Simulation summary

1. LaVO4 (P21/c): rev-vdW-DF2 (remark: without LO-TO splitting) maximum zone-center phonon frequency (no LO-TO splitting) 875 cm-1 [expt.: highest zone-centre phonon 881 cm⁻¹ (monazite, infrared)]
2. Nb3Br8 (R-3m, #166): SCAN calculated min. direct gap 0.69 eV [expt.: optical gap 0.37 eV (layer-dimerized low-temperature phase, single crystal, FTIR transmission spectroscopy)]
3. KAl3(SO4)2(OH)6 (R-3m): r²SCAN0 formation energy from the elements -2.05 eV per atom [expt.: formation enthalpy -5169.7 kJ/mol (298.15 K)]
4. C16 Zr2Ni (I4/mcm, #140): r²SCAN0 a 6.381 Å, c-axis lattice parameter 5.477 Å [expt.: a = 6.47, c = 5.24 Å (CuAl2 type, X-ray diffraction)]
5. alpha-quartz GeO2 (P3121, #152): AM05 calculated min. direct gap 3.60 eV [expt.: band gap 6.6 eV (hexagonal, quartz type)]
6. pyrite-type PtSb2: PBE+D3 longitudinal acoustic velocity (vL) 4.32 km/s, shear-wave speed 2.40 km/s, ΘD 279 K [expt.: Debye temperature 330 K (pyrite, single crystal, 0 K, calorimetric, approximate)]
7. hexagonal Mn5Si3 (P63/mcm): vdW-DF3-opt2 a 6.732 Å, c-axis lattice parameter 4.601 Å [expt.: a = 6.91, c = 4.814 Å (Mn5Si3 type)]
8. orthoferrite TbFeO3: revPBE (remark: of the electrons alone, at long wavelengths) index of refraction 3.19, refractive index anisotropy (Δn) 0.161
9. green phase BaY2CuO5: r²SCANh calculated min. direct gap 3.03 eV
10. rock salt LiBr (Fm-3m, #225): revPBE isotropic shear modulus 13.4 GPa, aggregate Young's modulus 33.5 GPa, isotropic Poisson ratio ν 0.248, elastic tensor component C11 33.8 GPa, elastic tensor component C12 16.3 GPa, elastic tensor component C13 16.3 GPa [expt.: shear modulus 14.7 GPa (rock salt, 300 K, Hill average of single-crystal elastic constants, ultrasonic pulse), Young's modulus 37.67 GPa (NaCl structure, polycrystal, 298 K, Voigt-Reuss-Hill average of single-crystal constants, from single-crystal elastic constants), Poisson's ratio 0.255 (NaCl structure, polycrystal, 298 K, Voigt-Reuss-Hill average of single-crystal constants, from single-crystal elastic constants), C11 39.4 GPa (single crystal, 298 K), C12 18.8 GPa (single crystal, 298 K)]
11. Cs2MgGe3Se8 (P212121, #19), on the r2SCAN+rVV10 structure: r²SCAN+rVV10 with independent particles and HSE06's gap, where absorption reaches 1 per μm calculated optical bandgap (Eg^opt) 2.61 eV [expt.: band gap 2.04 eV (orthorhombic)]
12. Fe2TiO4 (Imma): PBE+D3 (remark: D3 may have made this false) bulk modulus B0 168 GPa [expt.: Fe2TiO4 (spinel, Fd-3m): bulk modulus 147 GPa]
13. CsCuZrS3 (Cmcm): r²SCAN0 calculated electronic band gap 2.43 eV [expt.: band gap 1.42 eV (diffuse reflectance)]
14. marcasite-type OsSb2: PBE atomic volume 22.1 Å^3/atom [expt.: volume 20.95 Å³/atom (diffraction)]
15. KBH4 (P42/nmc): HSE06+D3 formation energy from the elements -0.45 eV per atom [expt.: KBH4 (Fm-3m): formation enthalpy -227.4 kJ/mol, or -0.3928 eV/atom (298 K)]
16. B6O (R-3m, #166): rev-vdW-DF2 formation energy from the elements -0.73 eV per atom
17. calcite-type ZnCO3: r²SCAN+D3 atomic volume 9.3 Å^3/atom [expt.: volume 9.39 Å³/atom (diffraction)]
18. gamma-CuBr: PET-OMat, harmonic, on a structure that the potential relaxed and DFT didn't long-wavelength transverse optical (TO) phonon frequency 124 cm-1 [expt.: zone-centre TO phonon 16.8 meV, or 136 cm⁻¹ (zincblende, 4 K)]
19. HoPt3 (Pm-3m): revPBE+D3 a 4.039 Å [expt.: a = 4.058 Å (ordered Cu3Au type)]
20. Ti3AlC2 (P63/mmc, #194): rev-vdW-DF2 formation energy from the elements -0.84 eV per atom
21. chalcopyrite AgGaSe2 (I-42d, #122): RPBE a 6.146 Å, c-axis lattice parameter 11.378 Å [expt.: a = 5.985, c = 10.9 Å (chalcopyrite, 298 K)]
22. Ta4AlC3 (P63/mmc): optB88-vdW bulk modulus B0 236 GPa [expt.: bulk modulus 261 GPa (powder, anvil cell compression)]
23. MnPS3 (C2/m): rVV10 Mn spin moment 4.15 Bohr magnetons [expt.: ordered moment 4.43 μB (for Mn, by neutron diffraction)]
24. chalcopyrite-type ZnSnP2: BLYP atomic volume 24.6 Å^3/atom